{"formula": "GaAlBSb3", "sg": "Cm", "xc": "HSE06", "computed band gap [eV]": 0.63}
{"formula": "cesium uranate", "sg": "I4/mmm", "xc": "PBEsol", "computed band gap [eV]": 1.82}
{"formula": "ScPt5In2", "sg": "I4/mmm", "xc": "PBEsol", "computed band gap [eV]": 0.00}
{"formula": "C4H5NO3", "sg": "P2_12_12_1", "xc": "GW (G0W0@r2SCAN)", "computed band gap [eV]": 7.52}
{"formula": "BaMn4InO7", "sg": "F-43m", "xc": "PBEsol", "computed band gap [eV]": 0.00}
{"formula": "delafossite silver gallium oxide", "sg": "R-3m", "case": "under biaxial strain of +2.25% in the (0001) plane, other dimensions fixed", "lab value": "unstrained AgGaO2 (3-layer polytype, R-3m): band gap 2.5 eV (powder, diffuse reflectance)", "xc": "TPSSh", "computed band gap [eV]": 1.38}
{"formula": "RuFe3Cd4", "sg": "P4/mmm", "xc": "HSE06", "remark": "doubtful: the cell isn't fully relaxed", "computed band gap [eV]": 0.00}
{"formula": "NaTlBr2Cl2", "sg": "Cm", "xc": "HSE06+D3", "computed band gap [eV]": 2.87}
{"formula": "LiYTi2O6", "sg": "R3", "xc": "r²SCAN", "computed band gap [eV]": 3.57}
{"formula": "Ge3Si", "sg": "P21/m", "case": "-2% biaxial strain in the (001) plane", "xc": "GFN1-xTB (tight binding)", "computed band gap [eV]": 0.00}
{"formula": "RbBeP", "sg": "P6_3/mmc", "xc": "HSE06", "computed band gap [eV]": 1.55}
{"formula": "Nb2WCo5Ni4", "sg": "Pmm2", "xc": "vdW-DF-C09", "computed band gap [eV]": 0.00}
{"formula": "ScSbSe3", "sg": "P2_1/m", "case": "under biaxial strain of +1.6% in the (001) plane, other dimensions fixed", "xc": "HSE06+D3", "computed band gap [eV]": 1.21}
{"formula": "ordered AlP0.125As0.625Sb0.25", "sg": "R3m", "case": "+1% biaxial strain parallel to (11-20)", "xc": "r2SCANh", "computed band gap [eV]": 1.15}
{"formula": "CaCuAsF", "sg": "P4/nmm", "case": "-0.5% [100] uniaxial strain", "xc": "HSE06", "computed band gap [eV]": 0.00}
{"formula": "Ga3NAs2", "sg": "I-4m2", "case": "+1.6% biaxial strain parallel to (001)", "xc": "HSE06", "computed band gap [eV]": 0.38}